Task: estimate the PBE result for GaAlP2 (R3m, rhombohedral).
Answer: formation energy from the elements -0.53 eV per atom

Q: What does r²SCAN give for SnGeSi4 (Imm2)?
A: The formation energy from the elements is 0.07 eV per atom.

Q: What does LDA give for CoNiSi4 (P4/mmm, tetragonal) (remark: doubtful: it includes the strain energy of another functional's geometry)?
A: The formation energy from the elements is -0.55 eV per atom.

Q: What does PET-MAD-S 1.6 (machine-learned potential) give for phi-AgIn2 (I4/mcm)?
A: The formation energy from the elements is -0.04 eV per atom.

Q: What does r²SCAN give for Co2AgCu (Cm) (remark: doubtful: it includes the strain energy of another functional's geometry)?
A: The formation energy from the elements is 0.32 eV per atom.

Q: What does LDA give for CuZnAsBr (R3m, rhombohedral) (remark: doubtful: it includes the strain energy of another functional's geometry)?
A: The formation energy from the elements is -0.21 eV per atom.

Task: estimate the PET-OMAD-S (machine-learned potential) result for wurtzite gallium nitride (P63mc, hexagonal).
Answer: formation energy from the elements -0.61 eV per atom
As measured, it has a formation enthalpy of -100 kJ/mol.

Task: estimate the MACE-MPA-0 (machine-learned potential) result for LaZn2InAs (P4/nmm).
Answer: formation energy from the elements -0.46 eV per atom

Q: What does LDA give for Ga2O3 (Pbcn) (remark: doubtful: it includes the strain energy of another functional's geometry)?
A: The formation energy from the elements is -2.18 eV per atom.
In experiments on Ga2O3 (monoclinic, C2/m), the formation enthalpy is -1089.1 kJ/mol (298 K).

Task: estimate the PET-OMAD-S (machine-learned potential) result for a sheet of Janus PtSSe (P3m1) (1 layer) (remark: doubtful: it includes the strain energy of another functional's geometry).
Answer: formation energy from the elements -0.38 eV per atom

Task: estimate the PBE result for Ta3TiGe2Si6 (C2).
Answer: formation energy from the elements -0.40 eV per atom

Q: What does PBEsol give for TiSn2Si3O12 (P2)?
A: The formation energy from the elements is -2.37 eV per atom.